First-principles data

## ordered In0.5Al0.5P (P-4m2, No. 115)
PBEsol results
hole mass (harmonic mean over directions): 0.245 m_e
shear modulus (Hill average): 38.00 GPa
Young's modulus (Hill average): 97.79 GPa
elastic constant C11: 136.0 GPa
elastic constant C12: 35.68 GPa

## ordered Sc0.5Al0.5N (R-3m, No. 166)
PET-OMAD-S (machine-learned potential) results
mean lattice thermal conductivity at 300 K: 24.14 W/(m K)
lattice thermal conductivity across the c axis at 300 K: 24.64 W/(m K)
lattice thermal conductivity along the c axis at 300 K: 23.15 W/(m K)
mean lattice thermal conductivity at 300 K with a single isotope of each element: 24.15 W/(m K)

## alpha-Li2O, ε_biax = +1.2% in the (111) plane
PET-OMat-S (machine-learned potential) results
volume: 8.4 Å³/atom
measured: unstrained Li2O (Fm-3m): volume = 8.18 Å³/atom (diffraction)

## antiperovskite Ca3NSb
PBE+D4 results
volume: 22.8 Å³/atom
measured: volume = 22.87 Å³/atom (diffraction)

## ZnCu2Ge (Fm-3m)
LDA results
density of states within about 0.2 eV of the Fermi level: 0.316 states/eV per atom
mean Fermi velocity: 8.700 10⁵ m/s

## rock-salt PbSe (Fm-3m, No. 225), -1% axial strain in the [001] direction
WC results
remark: doubtful: the gap is so narrow that the bands may be crossed or inverted
calculated band gap: 0.13 eV
measured: unstrained PbSe (Fm-3m): band gap = 0.28 eV (300 K)

## rock-salt NbC, +2.4% strain along the [110] axis, no transverse cell relaxation
MEAM (force field) results
energy relative to the unstrained cell: 11.53 meV/atom
uniaxial stress, positive in tension: 12.69 GPa

## rock-salt LiBr
PBE results
volume: 20.9 Å³/atom
measured: volume = 20.81 Å³/atom (diffraction)

## LiH (Fm-3m, No. 225)
GW (G₀W₀@PBE) results
calculated band gap: 4.83 eV

## TiAg (P4/nmm, No. 129)
r²SCAN results
resistivity times mean free path, ρλ (in the basal plane): 11.71 10⁻¹⁶ Ω m²
resistivity times mean free path, ρλ (along c): 20.44 10⁻¹⁶ Ω m²

## SnGeO4 (I-4m2), -4.5% biaxial strain in the (100) plane
PBEsol results
volume: 11.4 Å³/atom

## ordered Mg0.5Zn0.5O (P-4m2, No. 115), ε_biax = -2% in the (100) plane
PBEsol results
calculated smallest direct gap: 1.913 eV
measured: Mg0.5Zn0.5O (alloy, P63mc): band gap = 4.5 eV (film)

## Mg3N (P6322)
r²SCAN results
volume: 16.1 Å³/atom

## alpha-rhombohedral B, ε_biax = -0.8% in the (10-10) plane
PET-OMAD-S (machine-learned potential) results
mean lattice thermal conductivity at 300 K: 120.6 W/(m K)
lattice thermal conductivity across the c axis at 300 K: 101.5 W/(m K)
lattice thermal conductivity along the c axis at 300 K: 158.7 W/(m K)
mean lattice thermal conductivity at 300 K with a single isotope of each element: 145.9 W/(m K)
measured: unstrained B (β-rhombohedral, R-3m): thermal conductivity = 27.4 W/(m K) (298 K), thermal conductivity = 0.276 W/(cm K), or 27.6 W/(m K) (polycrystal, 300 K, recommended value, high purity)

## ordered AlSb0.25P0.75 (P-43m, No. 215)
PBEsol results
mean lattice thermal conductivity at 300 K: 32.22 W/(m K)
mean lattice thermal conductivity at 300 K with a single isotope of each element: 32.88 W/(m K)

## B2 PdCu, ε_biax = +1.2% in the (001) plane
MEAM (force field) results
remark: without LO-TO splitting
highest zone-center phonon frequency: 177 cm-1